Simulation summary

When Hf1 Si4 W1 Zr2 (space group Pm) is calculated with PBEsol, the shortest bond length from Hf to its first coordination sphere is 2.686 Å and the maximum distance from Hf to its first-shell neighbors is 2.851 Å.

We ran r2SCAN on SnGeSi2P4 (space group I-4) and found that its average DOS within approximately ±0.2 eV of the Fermi level is 0.341 states/eV per atom.

We ran PBE on Ba6 Bi1 Na2 O12 Sb1 (space group R-3) and found that its formation energy per atom is -2.2 eV atom⁻¹.

We ran HSE06@PBE on Al1 Ga5 N6 (space group R3) (-2.4% (0001) biaxial strain) and found that its calculated smallest valence-to-conduction band gap at the same k-point is 3.694 eV.

We ran PBE on Cd5 Co2 Zr4 (space group P2/m) and found that its maximum local spin moment is 0.000 μ_B.

We ran PBEsol on a sheet of BiSbI6 and found that its calculated smallest valence-to-conduction band gap at the same k-point is 2.464 eV.

When tetragonal calcium titanium trioxide perovskite (uniaxial strain ∥ [100]: +0.75%) is calculated with PBE, the V/N is 11 Å³ per atom. Measurements on unstrained CaTiO3 (I4/mcm) find a volume of 11.76 Å³/atom (298 K, diffraction).

We ran rev-vdW-DF2 on S1 Ta2 Te7 W2 (space group Cm) and found that its average Ta-site bond length (6 nearest neighbors) is 2.758 Å.

When eskolaite (chromium sesquioxide) is calculated with LDA, the maximum local spin moment is 2.188 μ_B. Experiment gives Cr2O3 (R-3c) an ordered moment of 2.8 μB (for Cr, 4.2 K).

When β-Pb3P2O8 is calculated with r2SCAN (remark: doubtful: it includes the strain energy of another functional's geometry), the formation energy per atom is -2.1 eV atom⁻¹. When Pb3P2O8 (C2/c) is measured, the formation enthalpy is -620.3 kcal/mol (single crystal, 298 K).

When IrO2 (space group P42/mnm) (+2% uniaxial strain along [001], other dimensions held) is calculated with MACE-MPA-0 (machine-learned potential), the strain energy is 6.319 meV per atom and the uniaxial stress (+ tensile, − compressive) is 8.909 GPa.

When Al1 As1 Ga2 Sb2 (space group P3m1) is calculated with WC, the calculated smallest valence-to-conduction band gap at the same k-point is 0.217 eV.

We ran r2SCAN on N3 Nb1 Ta2 (space group P-6m2) (remark: doubtful: it includes the strain energy of another functional's geometry) and found that its relative energy vs. P63/mmc ordering is 2.534 meV per atom.

We ran EAM (force field) on FeCoPdNi (space group Pmmm) and found that its G_VRH is 52.62 GPa, its Hill-averaged Young's modulus is 141.8 GPa, its Poisson's ratio (Hill) is 0.348, its polycrystalline longitudinal elastic wave velocity vl is 4.888 km/s, its aggregate shear-wave velocity VS is 2.361 km/s and its θD from elastic constants is 342.2 K.

We ran PBEsol on Ca1 Sc1 Se2 Te2 Y1 (space group P2/m) and found that its calculated E_gap is 0.5 eV.

When Hf1 O6 Pb2 Ti1 (space group Amm2) is calculated with PBE (remark: doubtful), the lattice constant b is 8.043 Å and the average Hf-site bond length (5 nearest neighbors) is 2.053 Å.